We ran r2SCAN on SnGe₂Si₃N₈ (C2, #5) ((001) biaxial strain, ε = -1.6%) and found that its volume is 10.7 Å3/atom.

We ran r²SCAN+rVV10 on GaB₂N₂P (Amm2, #38) (remark: doubtful) and found that its harmonic mean of the directional hole effective masses is 0.721 m₀.

In the lab, Zn3As2 (Pn-3m) shows a volume of 19.61 Å³/atom (diffraction). We ran r2SCAN on Zn3As2 (Pn-3m) and found that its volume is 20.1 Å3/atom.

In the lab, unstrained NiF2 (P42/mnm) shows a volume of 11.11 Å³/atom (diffraction). We ran PET-OMat-S (machine-learned potential) on rutile NiF2 (P42/mnm) (+1.6% biaxial strain in the (001) plane) and found that its volume is 11.7 Å3/atom.

We ran PBE on RhCoNi₂ (C2/m, #12) and found that its N(E) within ~0.2 eV of EF is 1.225 states/eV per atom, its Fermi velocity averaged over the Fermi surface is 2.925 10⁵ m/s, its spin polarization near EF is -48.15 % and its largest local spin magnetic moment μ_spin is 1.657 μ_B.

We ran LDA on CdSn₃O₄ (P4mm, #99) and found that its harmonic mean of the directional hole effective masses is 1.013 m₀.

We ran CHGNet 0.3.0 (machine-learned potential) on SrSnHfZrO₆ (R3m, #160) ((0001) biaxial strain, ε = -0.5%) and found that its strain-induced change in total energy is 0.343 meV atom⁻¹ and its ⟨σ∥⟩ (tension positive) is -0.756 GPa.

When a sheet of ZrSe2 is calculated with PBEsol, the ionisation energy is 5.53 eV.

We ran PBE on LuY2N3 (Immm) (on the lattice of LuSc2N3) and found that its nearest-neighbor distance averaged over all atoms is 2.289 Å and its mean distance between the yttrium site and the 6 closest atoms is 2.312 Å.

When Mn₂PtPd₅ (P4/mmm, #123) (constrained to the Mn₂PtNi₅ lattice) is calculated with LDA, the N(E) within ~0.2 eV of EF is 0.946 states/eV per atom, the spin polarization near EF is 41.62 % and the largest local spin magnetic moment μ_spin is 3.187 μ_B.

We ran PBE on LaNi₈Zn₃ (I4₁/amd, #141) and found that its net spin moment is 0.00 Bohr magnetons per atom.

We ran optB88-vdW on GaAl₆As₆Bi (R3m, #160) and found that its N(E) within ~0.4 eV of EF is 0.037 states/eV per atom.

When Zn2SnSiO6 (R3) (+1.6% biaxial strain in the (0001) plane) is calculated with PET-OMAD-S (machine-learned potential), the volume is 10.4 Å3/atom.

We ran PBE on ordered Hf₀.₅Ti₀.₅Si (Cmmm, #65) and found that its E_form is -0.47 eV atom⁻¹.

When CrMo₂CN₂ (Imm2, #44) is calculated with MACE-MPA-0 (machine-learned potential), the lowest ω_opt(Γ) (< 0 if imaginary) is -141.6 cm-1.

When Cs2TiCl6 (Fm-3m) (at 1.5 GPa) is calculated with PBEsol (remark: doubtful), the harmonic mean of the directional hole effective masses is 1.600 m₀.

We ran PET-OMAD-S (machine-learned potential) on CaLaSn₆ (P4/mmm, #123) ((110) biaxial strain, ε = -1%) and found that its strain-induced change in total energy is 1.514 meV atom⁻¹ and its ⟨σ∥⟩ (tension positive) is -0.927 GPa.

Experimentally, unstrained ZrO2 (phase not stated) has a static permittivity of 25. When polar orthorhombic zirconium(IV) oxide ((001) biaxial strain, ε = -1.5%) is calculated with PBEsol, the static relative permittivity is 24.5.

When InAl₂F₉ (P4/mmm, #123) is calculated with PET-MAD-S 1.6+D3(BJ) (machine-learned potential), the E_form is -3.40 eV atom⁻¹.

When GeSi₅ (Imm2, #44) is calculated with CHGNet 0.3.0 (machine-learned potential) (remark: without LO-TO splitting), the top zone-centre optical mode is 388 cm-1.

We ran PBEsol on Ti₂WMoAl₁₂ (I4/mmm, #139) and found that its N(E) within ~0.4 eV of EF is 0.351 states/eV per atom.

We ran PBEsol on HfGeSiO₆ (P2, #3) and found that its volume is 18.0 Å3/atom.

We ran PBE on a two-dimensional crystal of Hf₄SeS₃Te₄ (remark: doubtful) and found that its WF is 4.66 eV.

When BaLa₂Cu₂O₆ (I4/mmm, #139) is calculated with SevenNet-0 (machine-learned potential), the E_form is -2.27 eV atom⁻¹.

We ran PBE on LuH₃O₃ (P6₃, #173) ((112̄0) biaxial strain, ε = +1.5%) and found that its harmonic mean of the directional hole effective masses is 1.089 m₀.

We ran PBE on KLiAu2 (P4/mmm) (at 2 GPa) and found that its N(E) within ~0.2 eV of EF is 0.229 states/eV per atom.

Experiment gives TiH2 (I4/mmm) a = 4.44 Å (ε, face-centred tetragonal, face-centred tetragonal cell, cathodically formed hydride layer) and a density of 3.9 g/cm³ (tetragonal). When epsilon-TiH2 (I4/mmm) is calculated with PBE, the cell parameter a is 3.203 Å, the lattice parameter c is 4.205 Å, the crystal density is 3.841 g/cm3 and the nearest-neighbor distance averaged over all atoms is 1.915 Å.

When PbCaTi₂O₆ (P4/mmm, #123) is calculated with r2SCAN, the harmonic mean of the directional hole effective masses is 0.495 m₀.

When TiSi₄C₅ (R3m, #160) is calculated with GFN1-xTB (tight binding), the lowest ω_opt(Γ) (< 0 if imaginary) is 97.95 cm-1.

When GaBNAs (P-6m2) (+2% uniaxial strain along [11-20], other dimensions held) is calculated with PBE+D3(BJ), the lowest ω_opt(Γ) (< 0 if imaginary) is 19.52 cm-1.

When Al4As3Sb (Cm) (+4.5% biaxial strain in the (010) plane) is calculated with BLYP, the computed direct band gap is 0.324 eV.

We ran WC on Al2PAs (R3m) and found that its electron effective mass m* is 0.31 m₀.